First-principles data

According to hybrid DFT (HSE06), Pt5Ga [P-62m] (remark: without LO-TO splitting) has a highest Γ-point phonon frequency of 178 cm-1.
As measured, unstrained SiSe2 (bulk chain structure of edge-sharing tetrahedra, Ibam) has a highest zone-centre phonon of 515 cm⁻¹ (Raman). At the DFT (PBEsol) level, silicon diselenide [Fdd2] (lattice parameters set to GeSe2 values) (remark: without LO-TO splitting) shows a highest Γ-point phonon frequency of 470 cm-1.
At the DFT (r2SCAN) level, In2Mg [C2/m] (remark: without LO-TO splitting) shows a highest Γ-point phonon frequency of 191 cm-1.
According to DFT (r2SCAN), SrCaHg2Sn2 [P3m1] (remark: without LO-TO splitting) has a highest Γ-point phonon frequency of 173 cm-1.